Computed values

When orthorhombic CoPSe (Pmn21) is calculated with DFT-PBEsol, the volume is 14.4 Å³/atom.
We ran DFT (r2SCAN) on Zr4PtAg (P4/mmm) and found that its volume is 20.7 Å³/atom.
We ran DFT-PBEsol on tetragonal Zr2Ti2PbSb (I4mm) and found that its volume is 20.5 Å³/atom.
When cubic Ca2Ta2O7 (Fd-3m) is calculated with PET-OMat-S (machine-learned potential), the volume is 13.3 Å³/atom. Experiment gives it a volume of 12.67 Å³/atom (diffraction).
We ran AM05 on CsNaLiTaS4 (I-4) (at 4 GPa) and found that its volume is 24.3 Å³/atom.
We ran hybrid DFT (HSE06) on rhombohedral Ba2LaRuO6 (R-3) (remark: not the ground state) and found that its volume is 15.5 Å³/atom. In experiments on Ba2LaRuO6 (P-1), the volume is 15.59 Å³/atom (diffraction).
We ran DFT (LDA) on rock-salt TiN (Fm-3m) (-2.4% biaxial strain in the (111) plane) and found that its volume is 8.9 Å³/atom. In the lab, unstrained TiN (Fm-3m) shows a volume of 9.49 Å³/atom (diffraction).
We ran DFT-PBEsol on hexagonal CaS (P63/mmc) and found that its volume is 22.7 Å³/atom. In experiments on CaS (Fm-3m), the volume is 23.03 Å³/atom (diffraction).
We ran PET-OMat-S (machine-learned potential) on tetragonal InGeGaTe3 (I4mm) (+2% biaxial strain in the (100) plane) and found that its volume is 29.5 Å³/atom.
We ran hybrid DFT (HSE06) on cubic MgTiPdIn (F-43m) and found that its volume is 17.7 Å³/atom.
When γ-HAlO2 (Cmc21) is calculated with rVV10, the volume is 8.3 Å³/atom. In the lab, it shows a volume of 8.16 Å³/atom (diffraction).
When rhombohedral RbNbCl6 (R-3) (at 8 GPa) is calculated with optB88-vdW, the volume is 21.6 Å³/atom.